First-principles data

1. zinc-blende Sn₀.₅Ge₀.₅: PBE mean atomic volume 30 Å³ per atom
2. ZrCo6Si2Ge4 (P-6m2): PET-OMat-S (machine-learned potential) mean atomic volume 13 Å³ per atom
3. tetragonal ordered KI₀.₅Cl₀.₅ (P4/mmm, #123): PBE+SOC mean atomic volume 40 Å³ per atom
4. tetragonal ordered Hf₀.₅Ti₀.₅O₂ (I4̄m2, #119): SevenNet-l3i5 (machine-learned potential) mean atomic volume 13 Å³ per atom
5. trigonal CdHgSTe (P3m1, #156): LDA mean atomic volume 28 Å³ per atom
6. monoclinic HfSnO₄ (C2/m, #12): PBE mean atomic volume 14 Å³ per atom
7. orthorhombic Li₄CaPbTa₄O₁₄ (Cmmm, #65): MACE-MPA-0 (machine-learned potential) mean atomic volume 12 Å³ per atom
8. D019 Mg₃Al: PET-MAD-S 1.6 (machine-learned potential) mean atomic volume 20 Å³ per atom
9. monoclinic Ru₂CSi (P2₁, #4): PBEsol mean atomic volume 12 Å³ per atom
10. tetragonal K₂MgNiF₆ (P4/mmm, #123): PBEsol mean atomic volume 13 Å³ per atom
11. monoclinic Hf₂TiZrS₈ (P2/m, #10): MACE-MPA-0+D3(BJ) (machine-learned potential) mean atomic volume 21 Å³ per atom
12. orthorhombic KNaY₄Cu₂S₈ (Amm2, #38): PBEsol mean atomic volume 21 Å³ per atom
13. monoclinic W₃MoSe₄Te₄ (Pm, #6): PET-OMat-S+D3(BJ) (machine-learned potential) mean atomic volume 22 Å³ per atom
14. tetragonal LaBi₂GaBr₃ (P4/mmm, #123): PBE mean atomic volume 35 Å³ per atom
15. cubic perovskite SrZrO₃: rigid-ion Morse (force field) mean atomic volume 14 Å³ per atom [experimental value: SrZrO3 (Pnma): volume 13.79 Å³/atom (diffraction)]
16. orthorhombic LaScO₃ (Pnma, #62): PBEsol mean atomic volume 13 Å³ per atom [experimental value: volume 13.31 Å³/atom (diffraction)]
17. monoclinic In₃Ga₂Al₃N₈ (Cm, #8): vdW-DF mean atomic volume 13 Å³ per atom
18. monoclinic SnGeSb₄Se₈ (Cm, #8): PBE+D3(BJ) mean atomic volume 26 Å³ per atom
19. L10 NiPd (P4/mmm): MEAM (force field) mean atomic volume 13 Å³ per atom
20. cubic AgCo₃ (Pm3̄m, #221): PET-OMat-S (machine-learned potential) mean atomic volume 13 Å³ per atom
21. monoclinic Sn₂Pb₂P₂BrCl (P2/m, #10): r2SCAN mean atomic volume 28 Å³ per atom
22. orthorhombic Sc₂InN₃ (Immm, #71): MACE-MPA-0 (machine-learned potential) mean atomic volume 12 Å³ per atom
23. tetragonal Sc₂AlN₃ (I4/mmm, #139): PBE mean atomic volume 11 Å³ per atom
24. L12 Ni₃Pt (Pm3̄m, #221): r2SCAN+rVV10 mean atomic volume 12 Å³ per atom
25. hexagonal Ta₅NbN₆ (P6̄2m, #189): MACE-MPA-0 (machine-learned potential) mean atomic volume 11 Å³ per atom
26. GaAlNP (P3m1): PBEsol mean atomic volume 15 Å³ per atom
27. spinel Co₃S₄: PBEsol mean atomic volume 14 Å³ per atom [experimental value: volume 14.91 Å³/atom (diffraction)]
28. monoclinic ordered Al₀.₇₅Ga₀.₂₅As (Cm, #8): GFN1-xTB (tight binding) mean atomic volume 22 Å³ per atom
29. tetragonal CuIn₂PS₂ (I4̄m2, #119): PBEsol mean atomic volume 22 Å³ per atom
30. tetragonal CoGa₃ (P4₂/mnm, #136): revPBE mean atomic volume 16 Å³ per atom [experimental value: volume 15.33 Å³/atom (diffraction)]
31. tetragonal GeO₂: PET-OMat-S (machine-learned potential) mean atomic volume 10 Å³ per atom [experimental value: volume 9.22 Å³/atom (diffraction)]
32. rhombohedral TaCu (R3̄m, #166): PET-OMAD-S (machine-learned potential) mean atomic volume 15 Å³ per atom